Cs4CdBi2Cl12 (R-3m): calculated and measured properties

Lattice constant c. Measurements give 37.24 Å (298 K, powder XRD). Calculations give 37.4 Å with r²SCAN.

Lattice constant a. Measurements give 7.588 Å (298 K, powder XRD). Calculations give 7.627 Å with r²SCAN.

Highest zone-center phonon (calculated without LO-TO splitting). In the lab it is 291 cm⁻¹ (powder, Raman). Calculations give 297 cm⁻¹ with r2SCAN+rVV10 and 285.4 cm⁻¹ with PET-OMAD-S (machine-learned potential).

Band gap. Measurements give 3.33 eV (optical gap, powder, diffuse reflectance). Calculations give 3.34 eV with rSCAN, 2.83 eV with WC, 4.28 eV with B3LYP, 2.78 eV with GGA-PBEsol, 3.86 eV with HSE, 3.39 eV with r²SCAN, 3.26 eV with MS0 and 3.33 eV with r2SCAN+rVV10.